Computed values

Compound; Symmetry; Case; Theory; Remark; Highest zone-center phonon frequency [cm-1]; experimental value
vacancy-ordered double perovskite cesium hexabromohafnate; -; in the Cs2HfCl6 lattice; HISS; without LO-TO splitting; 214; -
CsTlSiCl5Br; Imm2; -; HSE06; without LO-TO splitting; 422; -
RuPt; P4/mmm; in the FePt lattice; HSE06; without LO-TO splitting; 208; -
WAlS4; Cmmm; +3.6% shear strain between [100] and [001]; optPBE-vdW; without LO-TO splitting; 432; -
NbRhSi; F-43m; -; PBEsol; without LO-TO splitting; 294; -
Hg5Zn2S7; I-4m2; -; r2SCAN; without LO-TO splitting; 290; -
cubic zirconium(II) oxide; -; -; LDA; without LO-TO splitting; 420; -
monoclinic nitrogen(IV) oxide; P2_1/c; at 6 GPa; HSE06+D3; without LO-TO splitting; 1958; NO2 (Im-3) at ambient pressure: highest zone-centre phonon = 1724 cm⁻¹ (Raman)
A15 V3Pt; Pm-3n; -1.5% uniaxial strain along [110]; HSE06; without LO-TO splitting; 286; -
chalcopyrite copper aluminium disulphide; -; (110) in-plane biaxial strain of +1.5%; HSE06; without LO-TO splitting; 433; unstrained CuAlS2 (I-42d): highest zone-centre phonon = 446 cm⁻¹ (single crystal, 300 K, Raman scattering)
Cu3Sc3SiSe8; P-4; (001) in-plane biaxial strain of -2.4%; PBEsol; without LO-TO splitting; 399; -
L12 Pt3Ga; -; -; PET-MAD-S 1.6 (machine-learned potential); without LO-TO splitting; 191; -
SrCa3S4; P4/mmm; -; r2SCAN; without LO-TO splitting; 292; -
PdAg2Sn4; R-3m; on the lattice of PdCu2Sn4; PBEsol; without LO-TO splitting; 252; -
Pt8Ag; I4/mmm; in the Pt8Cu lattice; PBEsol; without LO-TO splitting; 210; -
TiNbSb; I4mm; -; PBEsol; without LO-TO splitting; 241; -
MoPt3; Pmmn; +1.6% biaxial (100) strain at constant perpendicular cell length; MEAM (force field); without LO-TO splitting; 211; -
Cd5Se2Te3; R3m; -; PBEsol; without LO-TO splitting; 186; -
TaN2F4; P-1; -3% axial strain in the [001] direction; rVV10; without LO-TO splitting; 2320; -
Zn4O3S; I-42m; at 4 GPa; r2SCAN; without LO-TO splitting; 524; -
PdIn; Pm-3m; -; AM05; without LO-TO splitting; 147; -
CsNaS; P-6m2; -; PBEsol; without LO-TO splitting; 247; -
Ga2Al4N5P; P3m1; (11-20) in-plane biaxial strain of +0.75%; r2SCAN; without LO-TO splitting; 800; -
PbZn3Se3Te; P3m1; -; PET-OMat-S (machine-learned potential); without LO-TO splitting; 196; -
IrC; P6_3/mmc; in the IrB lattice; HSE06; "doubtful; without LO-TO splitting"; 87; -
D022 TaNi3; I4/mmm; -; PBEsol; without LO-TO splitting; 254; -
HfTaNbRu3; P4mm; -; MACE-MPA-0 (machine-learned potential); without LO-TO splitting; 177; -
Rb2NaCaF6; Fm-3m; at 6 GPa; HSE06; without LO-TO splitting; 470; -
Nb3Ru; Fm-3m; at 5 GPa; HSE06; without LO-TO splitting; 245; -
InGa4P2Sb3; R3m; at 1 GPa; r2SCAN; without LO-TO splitting; 360; -
BaB2HfO6; R-3; -1% axial strain in the [11-20] direction; HSE06; without LO-TO splitting; 1286; -
LiCo2Si; Fm-3m; in the MnCo2Si lattice; PBEsol; without LO-TO splitting; 498; -